Q: What does DFT-PBEsol give for Sc2HfRu3Si3 (Amm2, no. 38)?
A: The theoretical band gap is 0.0 eV.

Task: estimate the DFT-HSE06 result for SnSi5As8 (Pm).
Answer: theoretical band gap 0.0 eV

Q: What does HISS give for Zr2PtSi2 (Immm, no. 71)?
A: The theoretical band gap is 0.0 eV.

Q: What does DFT-HSE06 give for Ga6AlAsSb6 (Imm2) (-0.5% uniaxial strain along [100])?
A: The theoretical band gap is 0.9 eV.

Task: estimate the DFT (LDA) result for Mg3InN (Pm-3m).
Answer: theoretical band gap 0.0 eV

Q: What does DFT-r2SCAN give for xenotime YPO4?
A: The theoretical band gap is 6.6 eV.
Measurements on it find an optical gap of 8.55 eV (powder, 7 K, exciton peak in VUV luminescence excitation spectrum).

Task: estimate the GW (G₀W₀@HSE06) result for m-ZrO2 (-3.6% strain applied along the [010] axis).
Answer: theoretical band gap 6.0 eV
Measurements on unstrained ZrO2 (P21/c) find a band gap of 5.5 eV.

Task: estimate the HISS result for ZnAg6Al (P-6m2, no. 187).
Answer: theoretical band gap 0.0 eV

Task: estimate the HSEsol result for SnZrCl6 (R-3, no. 148).
Answer: theoretical band gap 3.0 eV

Q: What does optB88-vdW+U give for CaFeCoP2 (I-4m2, no. 119) (at the lattice parameters of BaFeCoP2)?
A: The theoretical band gap is 0.0 eV.

Q: What does DFT (LDA) give for RbNaZnS2 (C2/c) (+3.6% shear strain between [010] and [100])?
A: The theoretical band gap is 2.2 eV.

Task: estimate the r2SCAN-L result for InAlGa2P3As (Pm, no. 6).
Answer: theoretical band gap 1.3 eV

Q: What does DFT-HSE06 give for Zn2PN3 (Cmc21) (+2% biaxial strain in the (010) plane)?
A: The theoretical band gap is 3.9 eV.
In the lab, Zn2PN3 (Cmc21) shows an optical gap of 3.7 eV (at an unstated temperature, by diffuse reflectance spectroscopy, on a powder).

Q: What does DFT-r2SCAN give for Ir5Rh3 (P4/mmm)?
A: The theoretical band gap is 0.0 eV.

Task: estimate the HISS+SOC result for In3Ga2AsSb4 (R3m, no. 160).
Answer: theoretical band gap 0.2 eV

Task: estimate the DFT-HSE06 result for Sc4La3BiO12 (P1).
Answer: theoretical band gap 4.6 eV

Task: estimate the DFT-HSE06 result for TiRuGa (Imma, no. 74).
Answer: theoretical band gap 0.0 eV

Q: What does DFT-HSE06 give for LiZrIrPb (F-43m, no. 216)?
A: The theoretical band gap is 2.1 eV.

Q: What does DFT-PBEsol give for Hf4FeNi (P4/mmm) (on the lattice of Ti4FeNi)?
A: The theoretical band gap is 0.0 eV.

Q: What does r2SCAN+D4 give for AlTe (R-3m, no. 166)?
A: The theoretical band gap is 1.3 eV.

Q: What does HSE03 give for Pb5Si3 (P-43m)?
A: The theoretical band gap is 0.0 eV.

Q: What does DFT-PBEsol give for RuNiPt2 (Fm-3m) (on the lattice of RuNiAl2)?
A: The theoretical band gap is 0.0 eV.

Task: estimate the DFT-HSE06 result for BaSrPb4Te6 (C2/m) (-1.2% uniaxial strain along [010]).
Answer: theoretical band gap 1.8 eV

Q: What does DFT-HSE06 give for ZnN2 (C2/m, no. 12)?
A: The theoretical band gap is 0.0 eV.

Q: What does B1WC give for CuIn2AsSe2 (I-4m2, no. 119) ((001) plane strained biaxially by -3%)?
A: The theoretical band gap is 0.4 eV.

Q: What does DFT-HSE06 give for SnTaGe2 (P3m1, no. 156)?
A: The theoretical band gap is 0.0 eV.

Task: estimate the DFT-HSE06 result for cuprite (Cu2O) ((111) plane strained biaxially by +1.5%).
Answer: theoretical band gap 2.0 eV
As measured, unstrained Cu2O (Pn-3m) has a band gap of 2.0 eV (bulk).

Task: estimate the PBEsol+U result for BaAg5 (F-43m, no. 216).
Answer: theoretical band gap 0.0 eV

Q: What does GW (G₀W₀@PBEsol) give for La5YO9 (P3m1, no. 156)?
A: The theoretical band gap is 5.7 eV.

Task: estimate the B1WC result for LiIrTe2 (P-3m1).
Answer: theoretical band gap 0.7 eV

Task: estimate the optPBE-vdW result for Fr2Au6Se3S (Cm).
Answer: theoretical band gap 2.2 eV

Q: What does rev-vdW-DF2 give for Zr2CoIr3In2 (C222, no. 21) (+3% biaxial strain in (010), no Poisson relaxation)?
A: The theoretical band gap is 0.0 eV.